First-principles data

Q: What does SCAN give for BaGa2Se4 (Cccm)?
A: The theoretical smallest direct gap is 2.307 eV.

Task: estimate the HSE06+D3 result for CS2 (Cmce).
Answer: theoretical smallest direct gap 4.252 eV and hole mass (harmonic mean over directions) 1.618 m_e

Q: What does DD-RSH-CAM give for C6H2B2Cl2O4 (P-1) (at 1 GPa)?
A: The theoretical smallest direct gap is 6.201 eV.

Q: What does DFT-PBEsol give for MgPb3Se2Te2 (R3m) (-3% (10-10) biaxial strain)?
A: The theoretical smallest direct gap is 0.349 eV.

Task: estimate the HSE06+D3(BJ) result for C12H14Cl4N4O2Pt (P-1) (P = 1.5 GPa).
Answer: theoretical smallest direct gap 2.835 eV

Q: What does HSE06+D3(BJ) give for C6H6ClN (P21/m)?
A: The theoretical smallest direct gap is 4.901 eV.

Q: What does DD-RSH-CAM give for Li2TeS4 (I-42m)?
A: The theoretical smallest direct gap is 3.540 eV.

Q: What does hybrid DFT (HSE06) give for Sr3SnS (Pm-3m)?
A: The theoretical smallest direct gap is 0.403 eV.

Q: What does DFT (r2SCAN) give for Be2Zn3S5 (R3m) (+2.4% uniaxial strain along [0001])?
A: The theoretical smallest direct gap is 3.138 eV.

Q: What does DFT-PBEsol give for BeHgZn2Se4 (R3m) (+1% uniaxial strain parallel to [0001])?
A: The theoretical smallest direct gap is 0.295 eV.

Task: estimate the MVS result for TiSn3S7Se (R3m) (+1% uniaxial strain along [0001]).
Answer: theoretical smallest direct gap 1.148 eV

Q: What does r²SCANh give for Ga4Al2PSb5 (R3) (biaxially strained by -4.5% in the (10-10) plane, cell otherwise fixed)?
A: The theoretical smallest direct gap is 0.788 eV.

Q: What does DFT (LDA) give for ZnPbSn2O6 (R3)?
A: The theoretical smallest direct gap is 1.639 eV.

Task: estimate the hybrid DFT (HSE06) result for Zr2TiSe6 (P-31m).
Answer: theoretical smallest direct gap 1.358 eV

Task: estimate the evGW0@r²SCAN result for GaBP2 (P-4m2) (lattice parameters set to GaBAs2 values).
Answer: theoretical smallest direct gap 1.902 eV

Q: What does HSE06+D3(BJ) give for CH7Ga3O (P-1)?
A: The theoretical smallest direct gap is 3.760 eV.

Task: estimate the PBEsol0 result for Hf2PtS6 (R-3).
Answer: theoretical smallest direct gap 3.075 eV

Task: estimate the WC result for Li2Ta2SeTe3 (P3m1).
Answer: theoretical smallest direct gap 0.881 eV

Q: What does RS-DDH give for C13H10N4Te5 (C2) (+0.75% (010) biaxial strain)?
A: The theoretical smallest direct gap is 2.640 eV.

Q: What does DD-RSH-CAM give for C8H5FN4 (P-1) (at 3 GPa)?
A: The theoretical smallest direct gap is 5.021 eV.

As measured, Li3VO4 (Pmn21) has an optical gap of 3.87 eV (single crystal, UV-visible transmission edge).
Q: What does hybrid DFT (HSE06) give for Li3VO4 (I-42m)?
A: The theoretical smallest direct gap is 5.902 eV.

Q: What does hybrid DFT (HSE06) give for scheelite-type SrWO4 (applied [001]–[100] shear of +1.5%)?
A: The theoretical smallest direct gap is 5.951 eV.

Q: What does SCAN give for vacancy-ordered double perovskite Rb2TeBr6?
A: The theoretical smallest direct gap is 2.329 eV.

Q: What does hybrid DFT (HSE06) give for BaMg2Si2O7 (C2/c)?
A: The theoretical smallest direct gap is 6.573 eV and the hole mass (harmonic mean over directions) is 5.162 m_e.